Simulation summary

AgSrLuTe$_{3}$ (Cmcm) / r2SCAN+rVV10 / compression modulus 43 GPa
CsLuSnS4 (C2/m) / r2SCAN+rVV10 / compression modulus 27 GPa
CsSrRh4As4 (P4/mmm) / r2SCAN / compression modulus 62 GPa
cubic perovskite SrTiO$_{3}$ / r2SCAN+U / compression modulus 189 GPa [experiment: bulk modulus = 174.1 GPa (perovskite, cubic, 298 K, adiabatic, from single-crystal elastic constants, ultrasonic pulse)]
CoPd$_{2}$Be$_{2}$ (I4/mmm) / r2SCAN / compression modulus 180 GPa
GaAlSb$_{2}$ (P-4m2) / r2SCAN / compression modulus 55 GPa
Dy$_{4}$Ir$_{7}$Sn$_{6}$ (Im-3m) / r2SCAN / compression modulus 153 GPa
RbICl$_{2}$ (Pa-3) / r2SCAN / compression modulus 10 GPa
Lu$_{8}$B$_{18}$O$_{27}$Cl$_{24}$ (R3) / r2SCAN+rVV10 / compression modulus 27 GPa
Ir$_{2}$Cu$_{3}$Au$_{3}$Be$_{4}$ (P4/mmm) / r2SCAN / compression modulus 172 GPa
Ti2ZnB2 (Cmmm) / PBE / compression modulus 166 GPa
NbCoB2 (Pnma), no spin / r2SCAN / compression modulus 297 GPa
CaCd$_{2}$As$_{2}$ (P-3m1) / r2SCAN+rVV10 / compression modulus 58 GPa
Ti$_{4}$NbS$_{5}$ (P-6m2) / r2SCAN / compression modulus 157 GPa
Rb$_{4}$RaU$_{3}$O$_{12}$ (Cm), no spin / r2SCAN+rVV10 / compression modulus 66 GPa
USbTe (P4/nmm) / r2SCAN+rVV10 / compression modulus 66 GPa
Mo$_{4}$B$_{2}$C$_{3}$ (P6$_{3}$/mmc) / r2SCAN / compression modulus 341 GPa
Na$_{2}$CuBe$_{3}$P$_{3}$ (R3m) / r2SCAN+rVV10 / compression modulus 64 GPa
WB (Fm-3m) / r2SCAN / compression modulus 319 GPa [experiment: WB (I41/amd): bulk modulus = 381 GPa (powder, radial X-ray diffraction in a diamond anvil cell to 36 GPa)]
CaAu$_{8}$ (P-31m) / r2SCAN / compression modulus 124 GPa
CeCoSi$_{2}$ (Cmcm) / r2SCAN / compression modulus 133 GPa
TaBe$_{2}$B$_{2}$ (I4/mmm) / r2SCAN / compression modulus 230 GPa
BaAs$_{3}$ (C2/m) / r2SCAN+rVV10 / compression modulus 43 GPa
ReFeB (Pnma) / r2SCAN / compression modulus 290 GPa
Tl$_{2}$TiF$_{6}$ (P-3m1) / r2SCAN / compression modulus 35 GPa
CaAl$_{2}$ (P6/mmm) / r2SCAN / compression modulus 47 GPa [experiment: CaAl2 (Fd-3m): bulk modulus = 47 GPa]
Mg2Cu3Si (P63/mmc) / PBE / compression modulus 100 GPa
NiTi$_{4}$N$_{3}$ (P6$_{3}$/mmc) / PBE / compression modulus 217 GPa
SnIrS (P21/c) / r2SCAN+rVV10 / compression modulus 150 GPa
Cs$_{2}$MgTi$_{5}$O$_{12}$ (C2) / r2SCAN+rVV10 / compression modulus 81 GPa
intermetallic DyAu4In (F-43m) / PBE / compression modulus 107 GPa
HgAuBr$_{3}$ (Cc) / r2SCAN+rVV10 / compression modulus 17 GPa